DFT results

Task: estimate the r2SCAN result for Rh2InSi (No. 59).
Answer: cell volume per atom 16.4 Å^3/atom

Q: What does r2SCAN+U+rVV10 give for TiV2O4 (Fd-3m)?
A: The cell volume per atom is 11.0 Å^3/atom.

Q: What does r2SCANh give for alpha-tin(II) pyrophosphate?
A: The cell volume per atom is 15.5 Å^3/atom.
Experimentally, Sn2P2O7 (P-1) has a volume of 15.01 Å³/atom (93 K, diffraction).

Task: estimate the r2SCAN result for Li2BiTe3 (No. 2).
Answer: cell volume per atom 30.6 Å^3/atom